{"compound": "TiN (titanium nitride)", "system": "(001) surface, 6.4-Å-thick slab", "method": "rev-vdW-DF2", "work function [eV]": 3.26, "measured": "TiN (Fm-3m): work function = 3.75 eV"}
{"compound": "EuGe2-type calcium disilicide", "method": "PBEsol", "density of states within about 0.2 eV of the Fermi level [states/eV per atom]": 0.190, "mean Fermi velocity [10⁵ m/s]": 6.422}
{"compound": "SnIrO4(110)", "space_group": "#109", "system": "9.3-Å-thick slab", "method": "PBEsol", "surface energy [J/m²]": 1.57}
{"compound": "zinc-blende GaP", "space_group": "F-43m", "system": "(110) surface, 5.8 Å film", "method": "vdW-DF-C09", "electron affinity [eV]": 4.99, "measured": "electron affinity = 3.74 eV ((110) face, photoemission ionisation energy less the band gap)"}
{"compound": "AgCdIn", "space_group": "Fmmm", "system": "(110) surface, 9.3 Å film", "method": "LDA", "surface energy [J/m²]": 0.82}
{"compound": "VWSi4(100)", "space_group": "#12", "system": "11.8-Å-thick slab", "method": "PBE", "work function [eV]": 4.33}
{"compound": "Ba2HgBi2", "space_group": "#72", "method": "MACE-MPA-0 (machine-learned potential)", "volume [Å³ per atom]": 41.3}
{"compound": "AlN (aluminum nitride)", "space_group": "#216", "method": "r2SCAN", "volume [Å³ per atom]": 10.4, "measured": "AlN (P63mc): volume = 10.43 Å³/atom (diffraction)"}
{"compound": "BaCu3O4", "space_group": "#65", "system": "neutral Cu monovacancy (V_Cu) (site 2 of 2), 32-atom simulation cell", "method": "LDA", "mean outward shift of the defect site's first shell of neighbours [Å]": 0.206, "largest shift of a host atom [Å]": 0.233}
{"compound": "MgZnO2", "space_group": "#65", "system": "neutral Mg monovacancy (V_Mg), 32-atom cell, μi = μi(pure element)", "method": "PBE", "defect formation energy [eV]": 7.95}
{"compound": "antifluorite magnesium plumbide(110)", "system": "9.8-Å-thick slab", "method": "PBE", "remark": "doubtful", "density of states within about 0.2 eV of the Fermi level [states/eV per atom]": 0.037}
{"compound": "Mg5S4Se(11-20)", "space_group": "#160", "system": "8.1-Å-thick slab", "method": "PET-OMAD-S+D3(BJ) (machine-learned potential)", "surface energy [J/m²]": 0.79}